Computed values

With DFT-LDA, we obtain for potassium strontium iron arsenide (KSrFe₄As₄) in #12 a DOS within ~0.2 eV of EF of 0.791 states/eV per atom. Calculations on intermetallic Pt₃Fe in #166 with revTPSS yield a DOS within ~0.2 eV of EF of 0.945 states/eV per atom, an average vF of 4.552 10⁵ m/s, an electron spin polarization in an energy window around EF of -1.75 % and a max. atomic spin moment ms of 2.965 Bohr magnetons. Experiment gives Pt3Fe (Pm-3m) an ordered moment of 3.3 μB (for Fe, in the phase with alternating ferromagnetic (110) sheets, on a bulk sample). Calculations on praseodymium palladium indium oxide (PrPdInO₄) in #107 with DFT (PBE) yield a DOS within ~0.2 eV of EF of 0.626 states/eV per atom, an electron spin polarization in an energy window around EF of 86.68 % and a max. atomic spin moment ms of 1.667 Bohr magnetons. With WC, we obtain for iron boride (FeB) in #62 (+1.2% uniaxial deformation along [010]) a DOS within ~0.2 eV of EF of 0.796 states/eV per atom, an electron spin polarization in an energy window around EF of -78.26 % and a max. atomic spin moment ms of 1.162 Bohr magnetons. In the lab, unstrained FeB (Pnma) shows an ordered moment of 1.1 μB (for Fe, 4 K, magnetisation). With PW91, we obtain for Hf₃Zr₃C₂N₂ in #6 (+1.6% (010) biaxial strain) a DOS within ~0.2 eV of EF of 0.601 states/eV per atom. Calculations on zirconium niobium tin antimonide (Zr₃Nb₃SnSb) in #146 with DFT-LDA yield a DOS within ~0.2 eV of EF of 1.376 states/eV per atom. Calculations on intermetallic RhCuAl in #156 (at a pressure of 9 GPa) with LAK yield a DOS within ~0.2 eV of EF of 0.429 states/eV per atom and an average vF of 5.983 10⁵ m/s. Calculations on Ag in #229 with r2SCAN meta-GGA yield a DOS within ~0.2 eV of EF of 0.271 states/eV per atom, an average vF of 14.44 10⁵ m/s, a single-crystal elastic constant C11 of 95.81 GPa, a single-crystal elastic constant C12 of 105.1 GPa and a single-crystal elastic constant C44 of 58.04 GPa.